DFT results

- C54 TiSi$_2$ (Fddd), ε_[010] = -2.4%, uniaxial: PBE lattice constant a 4.811 Å, lattice constant b 8.064 Å, lattice constant c 8.580 Å, density 4.153 g/cm³, mean distance to the nearest neighbour 2.542 Å, shortest distance from Si to its first shell of neighbours 2.533 Å [experiment: TiSi2 (Fddd): a = 4.8, b = 8.27, c = 8.55 Å (quoted from Rosenkranz and Frommeyer, on the paper's own axes); unstrained TiSi2 (Fddd): density = 4 g/cm³ (300 K)]
- Nd3Mn4Cu4 (Cmcm): PBE lattice constant a 11.19 Å, lattice constant b 7.441 Å, lattice constant c 10.11 Å
- Sn$_2$Ag$_3$Ni$_3$ (P-4m2), biaxially strained by -2% in the (110) plane: PBE lattice constant a 4.366 Å, lattice constant c 6.677 Å, density 9.633 g/cm³, mean distance to the nearest neighbour 2.704 Å, shortest distance from Ag to its first shell of neighbours 2.709 Å, longest distance from Ag to its first shell of neighbours 3.338 Å
- ordered AlP$_{0.5}$As$_{0.5}$ (R3m), biaxially strained by -1% in the (0001) plane: PBE lattice constant a 3.933 Å, lattice constant c 39.12 Å, density 3.039 g/cm³, mean distance to the nearest neighbour 2.407 Å, shortest distance from P to its first shell of neighbours 2.384 Å, longest distance from P to its first shell of neighbours 2.399 Å
- TaAgCs$_2$S$_4$ (Fddd), ε_[001] = +3%, uniaxial: PBEsol lattice constant a 5.870 Å, lattice constant b 13.91 Å, lattice constant c 25.13 Å, density 4.421 g/cm³, mean distance to the nearest neighbour 2.624 Å, shortest distance from Ta to its first shell of neighbours 2.290 Å [experiment: TaAgCs2S4 (Fddd): a = 5.976, b = 14.098, c = 24.61 Å (diffraction, on the paper's own axes)]
- B$_2$NP (R3m), biaxially strained by +2% in the (0001) plane: PBE lattice constant a 2.973 Å, lattice constant c 14.40 Å, density 3.010 g/cm³, mean distance to the nearest neighbour 1.708 Å, shortest distance from N to its first shell of neighbours 1.585 Å, longest distance from N to its first shell of neighbours 1.787 Å
- WNbCSi (R3m), +3.6% biaxial strain in the (0001) plane: r2SCAN lattice constant a 3.242 Å, lattice constant c 18.44 Å, density 9.402 g/cm³, mean distance to the nearest neighbour 2.288 Å, shortest distance from Si to its first shell of neighbours 2.647 Å, longest distance from Si to its first shell of neighbours 3.242 Å
- GaInCu$_2$O$_4$ (P-3m1): PBE lattice constant a 3.178 Å, lattice constant c 11.65 Å, density 6.122 g/cm³, mean distance to the nearest neighbour 1.923 Å
- SnHfSi$_2$O$_8$ (I-4m2), biaxially strained by -0.5% in the (001) plane: PBEsol lattice constant a 6.508 Å, lattice constant c 6.034 Å, density 6.255 g/cm³, mean distance to the nearest neighbour 1.710 Å, shortest distance from Hf to its first shell of neighbours 2.080 Å, longest distance from Hf to its first shell of neighbours 2.247 Å
- Pt$_2$VDy (Pnma): PBE lattice constant a 7.426 Å, lattice constant b 7.026 Å, lattice constant c 5.685 Å
- Sn$_3$STe$_2$ (P-3m1), ε_[0001] = +2%, uniaxial: PBEsol lattice constant a 4.300 Å, lattice constant c 10.70 Å, density 6.233 g/cm³, mean distance to the nearest neighbour 3.024 Å, shortest distance from Sn to its first shell of neighbours 2.915 Å, longest distance from Sn to its first shell of neighbours 3.136 Å
- NiZrSi$_2$ (Pmn2$_1$), biaxially strained by -1% in the (010) plane: PBEsol lattice constant a 3.807 Å, lattice constant b 5.700 Å, lattice constant c 5.128 Å, density 6.151 g/cm³, mean distance to the nearest neighbour 2.432 Å, shortest distance from Ni to its first shell of neighbours 2.339 Å
- ZrHfGe$_2$O$_8$ (I-4), ε_[001] = -3%, uniaxial: PBEsol lattice constant a 4.896 Å, lattice constant c 10.19 Å, density 7.382 g/cm³, mean distance to the nearest neighbour 1.840 Å, shortest distance from Zr to its first shell of neighbours 2.149 Å, longest distance from Zr to its first shell of neighbours 2.212 Å
- SnZnO$_3$ (R3c), biaxially strained by -3.6% in the (0001) plane: PBE lattice constant a 5.157 Å, lattice constant c 14.72 Å, density 6.821 g/cm³, mean distance to the nearest neighbour 2.003 Å, shortest distance from O to its first shell of neighbours 1.993 Å, longest distance from O to its first shell of neighbours 2.295 Å [experiment: unstrained SnZnO3 (R3c): a = 5.262, c = 14.003 Å (powder)]
- NiFeLi$_2$O$_4$ (I-4m2), biaxially strained by +1.6% in the (110) plane: PBEsol lattice constant a 4.022 Å, lattice constant c 8.252 Å, density 4.789 g/cm³, mean distance to the nearest neighbour 1.923 Å, shortest distance from Li to its first shell of neighbours 2.017 Å, longest distance from Li to its first shell of neighbours 2.254 Å
- NbSe$_2$, 2D sheet: PBE lattice constant a 3.473 Å, mean distance to the nearest neighbour 2.615 Å, height between the outermost atoms 3.358 Å, shortest distance from Se to its first shell of neighbours 2.615 Å, longest distance from Se to its first shell of neighbours 2.615 Å
- Fe5Co2PdNi2 (P4/mmm), at 6 GPa: PBE lattice constant a 2.944 Å, lattice constant c 13.44 Å, density 8.854 g/cm³, mean distance to the nearest neighbour 2.455 Å
- InGaAs2 (Cm), +1.2% uniaxial strain along [100]: PBE lattice constant a 22.23 Å, lattice constant b 4.209 Å, lattice constant c 7.323 Å, density 5.173 g/cm³, mean distance to the nearest neighbour 2.543 Å, shortest distance from As to its first shell of neighbours 2.485 Å
- Co$_2$RhIr (Cm): PBEsol lattice constant a 8.580 Å, lattice constant b 2.623 Å, lattice constant c 4.400 Å, density 14.11 g/cm³, mean distance to the nearest neighbour 2.523 Å, β of the conventional cell 100.9 °
- AlTlSe$_2$ (I4/mcm): PBEsol lattice constant a 7.990 Å, lattice constant c 6.330 Å, density 6.399 g/cm³, mean distance to the nearest neighbour 2.609 Å, shortest distance from Se to its first shell of neighbours 2.423 Å, longest distance from Se to its first shell of neighbours 2.423 Å [experiment: a = 8.131, c = 6.325 Å]
- Zn3CTe (Pmmm): LDA lattice constant a 3.358 Å, lattice constant b 3.839 Å, lattice constant c 6.458 Å, density 6.697 g/cm³, mean distance to the nearest neighbour 2.163 Å
- rosiaite (PbSb$_2$O$_6$), biaxially strained by +1% in the (11-20) plane: PBE lattice constant a 5.398 Å, lattice constant c 5.523 Å, density 6.572 g/cm³, mean distance to the nearest neighbour 2.083 Å, shortest distance from Sb to its first shell of neighbours 2.015 Å, longest distance from Sb to its first shell of neighbours 2.024 Å [experiment: unstrained PbSb2O6 (PbSb2O6 type, P-31m): a = 5.3, c = 5.37 Å]
- V$_2$LiO$_4$ (P2$_1$/m), ε_[001] = -3%, uniaxial: PBE lattice constant a 5.054 Å, lattice constant b 5.809 Å, lattice constant c 5.136 Å, density 3.808 g/cm³, mean distance to the nearest neighbour 1.917 Å, shortest distance from O to its first shell of neighbours 1.854 Å
- AgLuSe$_2$ (P2$_1$2$_1$2$_1$): r2SCAN lattice constant a 4.147 Å, lattice constant b 6.809 Å, lattice constant c 13.58 Å, density 7.636 g/cm³, mean distance to the nearest neighbour 2.734 Å [experiment: density = 7.64 g/cm³ (orthorhombic, AgErSe2 type, X-ray density)]
- SnPb$_2$O$_4$ (P4$_2$/mbc): PBE lattice constant a 8.924 Å, lattice constant c 6.481 Å, density 7.685 g/cm³, mean distance to the nearest neighbour 2.142 Å, shortest distance from Sn to its first shell of neighbours 2.082 Å, longest distance from Sn to its first shell of neighbours 2.137 Å [experiment: a = 8.74, c = 6.3 Å (powder)]
- GeBiSbTe4 (P2/m, No. 10), (100) plane strained biaxially by +1%: PBE lattice constant a 7.448 Å, lattice constant b 4.390 Å, lattice constant c 13.80 Å, density 6.856 g/cm³, mean distance to the nearest neighbour 3.003 Å, shortest distance from Te to its first shell of neighbours 2.957 Å
- ordered Si$_{2.5}$Ge$_{0.5}$C$_2$ (I-4), biaxially strained by +1% in the (001) plane: PBE lattice constant a 7.345 Å, lattice constant c 4.594 Å, density 3.499 g/cm³, mean distance to the nearest neighbour 1.970 Å, shortest distance from Ge to its first shell of neighbours 2.277 Å, longest distance from Ge to its first shell of neighbours 2.277 Å
- V$_4$Er$_3$YO$_{16}$ (C222): PBE+U lattice constant a 6.328 Å, lattice constant b 10.13 Å, lattice constant c 10.13 Å
- Ni$_2$Na$_7$KO$_6$ (C2/m): PBE+U lattice constant a 10.92 Å, lattice constant b 4.344 Å, lattice constant c 10.76 Å, β of the conventional cell 92.20 °
- ordered Zr$_{0.5}$Hf$_{0.5}$O$_2$ (P-4m2): PBE lattice constant a 3.605 Å, lattice constant c 5.255 Å, density 8.113 g/cm³, mean distance to the nearest neighbour 2.072 Å
- NbReTe$_4$ (P3m1), external pressure of 6 GPa: rev-vdW-DF2 lattice constant a 3.479 Å, lattice constant c 13.15 Å, density 9.512 g/cm³, mean distance to the nearest neighbour 2.731 Å, shortest distance from Nb to its first shell of neighbours 2.759 Å, longest distance from Nb to its first shell of neighbours 2.764 Å
- CuCdO$_2$ (P3m1), ε_[0001] = +1.6%, uniaxial: PBEsol lattice constant a 3.317 Å, lattice constant c 11.36 Å, density 6.378 g/cm³, mean distance to the nearest neighbour 2.023 Å, shortest distance from O to its first shell of neighbours 1.910 Å, longest distance from O to its first shell of neighbours 2.204 Å